With MACE-MPA-0+D3(BJ) (machine-learned potential), we obtain for SnSc2SiO7 (Cm, monoclinic) (remark: without LO-TO splitting) a maximum zone-center phonon frequency (no LO-TO splitting) of 1003 cm^-1.
With DFT (PBE), we obtain for rock-salt TaC a volume per atom of 11.2 Å3/atom. In experiments on TaC (Fm-3m), the volume is 11.04 Å³/atom (diffraction).
Calculations on ScBP2 (P-3m1) (at 5 GPa) with DFT (r2SCAN) yield a D(E) averaged from about 0.2 eV below to about 0.2 eV above EF of 0.235 states/eV per atom.
With PET-OMat-S (machine-learned potential), we obtain for CdSc2Se4 (Fd-3m, cubic) an enthalpy of formation of -1.39 eV atom⁻¹.
Calculations on InBP2 (P3m1, trigonal) with DFT (r2SCAN) yield a volume per atom of 18.1 Å3/atom.
Calculations on Mg2SbI (R3m) with r²SCAN+D3(BJ) yield a volume per atom of 35.4 Å3/atom.
With DFT (PBE), we obtain for MnLiK2F6 (Fm-3m, cubic) a calculated bandgap of 0.00 eV.
Calculations on Si-III (under biaxial strain of +1.5% in the (001) plane) with PET-MAD-S 1.6 (machine-learned potential) yield a volume per atom of 18.8 Å3/atom. As measured, unstrained Si (Ia-3) has a volume of 18.26 Å³/atom (diffraction).
Calculations on CoAs (P63/mmc, hexagonal) with DFT (PBEsol) yield a D(E) averaged from about 0.2 eV below to about 0.2 eV above EF of 0.623 states/eV per atom, a Fermi-surface average of vF of 4.869 10⁵ m/s, an arithmetic mean of the Voigt and Reuss shear moduli of 83.56 GPa, a VRH Young's modulus of 217.9 GPa, a structural energy difference relative to the Pnma form of 38.39 meV/atom and a Poisson's ratio (Hill) of 0.304.
Calculations on anatase TiO2 (I41/amd, tetragonal) (uniaxial strain ∥ [110]: -0.5%) with GFN1-xTB (tight binding) yield a calculated bandgap of 1.72 eV. When unstrained TiO2 (anatase, I41/amd) is measured, the band gap is 3.15 eV.
Calculations on Bi4VNa8 (Fd-3m, cubic) with DFT (PBE) yield an a of 14.94 angstrom.
Calculations on AlGa3In2N6 (Pm, monoclinic) (under biaxial strain of +1.5% in the (001) plane) with DFT (PBE) yield a volume per atom of 13.3 Å3/atom.